First-principles data

SrAu4Sb4 (space group I4/m) by r2SCAN+SOC => density of states within about 0.2 eV of the Fermi level 0.236 states/eV per atom
MnCu2GeS4 (space group No. 121) by HSE03 => largest spin moment on one atom 4.464 μB; vs experiment: MnCu2GeS4 (Pmn21): ordered moment = 4.3 μB (for Mn, neutron diffraction)
Ti4NbMoNi2 (space group P4/mmm) by HSE06 => theoretical band gap 0.00 eV
Pb2Zn3Te5 (space group R3m), at 3 GPa by r2SCAN0 => theoretical smallest direct gap 2.207 eV
SnSSe (space group No. 36) by B1WC (remark: doubtful: it includes the strain energy of another functional's geometry) => energy relative to the Pmn21 order 9.012 meV/atom
Zn3In2Se6 (space group R3), +2.25% uniaxial strain along [11-20] by HSE06 => mean electron effective mass 0.15 m_e
Na2TeO4 (space group No. 63) by HSE06@PBE => theoretical band gap 4.02 eV
NiHfSi3 (space group No. 65) by r2SCAN+rVV10 => volume 14.6 Å³/atom
Al3Ru2 (space group No. 139) by r2SCAN => formation energy -0.77 eV/atom
Al2PtHf6 (space group No. 189) by PBEsol (remark: doubtful: two programs disagree under PBEsol) => extinction coefficient at 193 nm 2.041
MnBiO4 (space group I41/amd), spins parallel by HSE06 => net magnetic moment 0.33 μB/atom
Al5Ni3 (space group No. 65) by PBEsol => density of states within about 0.4 eV of the Fermi level 0.311 states/eV per atom
In2Ga2Co3 (space group No. 166) by PET-OMat-S (machine-learned potential) => elastic constant C44 33.66 GPa, Poisson's ratio (Hill average) 0.337, longitudinal speed of sound in a polycrystal 4.514 km/s, transverse speed of sound in a polycrystal 2.240 km/s, elastic Debye temperature 301.3 K
SnTl2SeTe (space group No. 11), on the lattice of K2SnSeTe by r2SCAN50 => refractive index at 589 nm 3.014, extinction coefficient at 589 nm 0.000, refractive index at 193 nm 1.605, extinction coefficient at 193 nm 2.379
In2AuCu11Sc2 (space group No. 139) by PET-OMat-S (machine-learned potential) => bulk modulus 109 GPa
InGaB5Sb7 (space group R3m) by r2SCAN => density of states within about 0.4 eV of the Fermi level 0.165 states/eV per atom
AgCuZnSnTe4 (space group Ama2) by r2SCAN => formation energy -0.24 eV/atom
Heusler AlNi2Cr by RPA@PBEsol (remark: doubtful: it includes the strain energy of another functional's geometry) => formation energy -0.26 eV/atom
YRh2Zn3 (space group P6/mmm) by LDA => density of states within about 0.2 eV of the Fermi level 0.608 states/eV per atom
MoW2Se6 (space group No. 187), +1.5% biaxial strain in the (0001) plane by GFN1-xTB (tight binding) (remark: doubtful: it relaxed to a cell whose proportions differ from the given one's by over 8%) => mean electron effective mass 0.96 m_e
C18H12IN3O3 (space group P-1) by LDA (remark: doubtful: it includes the strain energy of another functional's geometry) => formation energy -0.15 eV/atom
HfNb2MoC4 (space group C2/m), -0.75% uniaxial strain along [001] by PBEsol => volume 11.0 Å³/atom
HfCs2ClBr5 (space group No. 107) by HSE06 => theoretical smallest direct gap 4.438 eV
MgO10 (space group No. 123) by rev-vdW-DF2 => reflectance at 589 nm 94.71 %, refractive index at 589 nm 0.063, extinction coefficient at 589 nm 1.907, refractive index at 193 nm 1.084, extinction coefficient at 193 nm 0.539
HfTiO4 (space group P-421m), +0.8% biaxial strain in the (001) plane by PBEsol => lattice constant a 4.741 Å, lattice constant c 6.120 Å, density 7.010 g/cm³, mean distance to the nearest neighbour 1.970 Å, shortest distance from Ti to its first shell of neighbours 1.937 Å, longest distance from Ti to its first shell of neighbours 2.025 Å; vs experiment: unstrained HfTiO4 (Pbcn): density = 7.21 g/cm³
BiInNa2I6 (space group No. 146), +1% biaxial strain in the (0001) plane by HSE06 => theoretical band gap 2.30 eV
NiCuCs2Cl6 (space group No. 164) by PBEsol (remark: doubtful: the cell isn't fully relaxed) => formation energy -1.22 eV/atom
wurtz-stannite CdCu2SiS4, +0.75% biaxial strain in the (010) plane by r2SCAN => energy relative to the unstrained cell 0.832 meV/atom, mean in-plane stress, positive in tension 1.024 GPa
Co4NbTa (space group No. 186), no spin by WC => theoretical band gap 0.00 eV
GaAl2In3N5As (space group No. 8) by LAK => density of states within about 0.4 eV of the Fermi level 0.068 states/eV per atom
Sn4CuAuPd2 (space group No. 164) by vdW-DF3-opt2 => density of states within about 0.4 eV of the Fermi level 0.363 states/eV per atom
InC12, two-dimensional crystal, on the lattice of LiC12 by r2SCAN+rVV10 => theoretical band gap 0.00 eV